With MACE-MPA-0 (machine-learned potential), we obtain for ReO3-type tungsten trioxide (-1% uniaxial deformation along [001]) (remark: without LO-TO splitting) a highest zone-center phonon of 615 cm⁻¹.
Calculations on PbCd4S4Se in I-4m2, tetragonal with SevenNet-l3i5+D3(BJ) (machine-learned potential) (remark: without LO-TO splitting) yield a highest zone-center phonon of 265 cm⁻¹.
Calculations on FeGe3SeSTe2 in Pm with PET-OMat-S (machine-learned potential) (remark: not the ground state; without LO-TO splitting) yield a highest zone-center phonon of 258 cm⁻¹.
With PET-MAD-S 1.6 (machine-learned potential), we obtain for GeSnSeTe in P4/mmm (remark: without LO-TO splitting) a highest zone-center phonon of 106 cm⁻¹.
Calculations on chalcopyrite-type zinc tin antimonide with MACE-MPA-0 (machine-learned potential) (remark: without LO-TO splitting) yield a highest zone-center phonon of 186 cm⁻¹.
With PBEsol, we obtain for germanium nitride (Ge3N4) in I-43d, cubic (remark: without LO-TO splitting) a highest zone-center phonon of 834 cm⁻¹. In the lab, Ge3N4 (Fd-3m) shows a highest zone-centre phonon of 854 cm⁻¹ (polycrystal, Raman).
Calculations on CoAgAl2 in P4/mmm (+1% uniaxial strain along [001]) with PBEsol (remark: without LO-TO splitting) yield a highest zone-center phonon of 351 cm⁻¹.
Calculations on Mg2PBr in P3m1, trigonal (-2.4% isotropic strain within the (0001) plane) with PBE (remark: without LO-TO splitting) yield a highest zone-center phonon of 334 cm⁻¹.
Calculations on lanthanum tantalate (LaTaO4) in P2/c, monoclinic (-1% uniaxial deformation along [001]) with PBEsol (remark: without LO-TO splitting) yield a highest zone-center phonon of 778 cm⁻¹. When unstrained LaTaO4 (P21/c) is measured, the highest zone-centre phonon is 832 cm⁻¹ (polycrystal, 97.5% dense, infrared reflectivity fit).
With PBEsol, we obtain for ferroelectric LiNbO3 in R3c (-3% uniaxial strain along [1-100], other dimensions held) (remark: without LO-TO splitting) a highest zone-center phonon of 886 cm⁻¹. Experimentally, unstrained LiNbO3 (R-3) has a highest zone-centre phonon of 738 cm⁻¹ (powder, Raman scattering).
Calculations on vacancy-ordered double perovskite rubidium hexabromostannate in Fm-3m, cubic (external pressure of 2 GPa) with PBEsol (remark: without LO-TO splitting) yield a highest zone-center phonon of 224 cm⁻¹.
With r2SCAN, we obtain for InRuSn4 in I4/mcm, tetragonal (remark: without LO-TO splitting) a highest zone-center phonon of 163 cm⁻¹.